Calculated properties

Rb2Zn2PAs (P-6m2), on the lattice of K2Zn2PAs | DFT-r2SCAN | mean distance to the closest neighbouring atom: 2.750 Å | average Rb-site bond length (12 nearest neighbors): 3.494 Å
CsKMgSe2 (No. 119) | DFT-HSE06 | theoretical Eg: 2.40 eV
Co5Ni (No. 123) | DFT-PBEsol (remark: without LO-TO splitting) | highest phonon wavenumber at q = 0 (without LO–TO splitting): 270 1/cm
C54 titanium digermanide, uniaxial strain ε = -1% along [001] | DFT-r2SCAN | cell length a: 5.062 Å | lattice parameter b: 8.638 Å | c lattice constant: 8.645 Å | density ρ: 6.787 g/cm³ | mean distance to the closest neighbouring atom: 2.600 Å | shortest Ti–neighbor distance in the first coordination shell: 2.600 Å; vs lab value: TiGe2 (Fddd): a = 8.618, b = 5.037, c = 8.796 Å (powder XRD, on the paper's own axes); unstrained TiGe2 (TiSi2 type, Fddd): density = 6.69 g/cm³ (X-ray)